Computed values

LuAu2In (Fm-3m) | r2SCAN meta-GGA | bulk modulus 109 GPa [experimental value: bulk modulus = 112.5 GPa (powder)]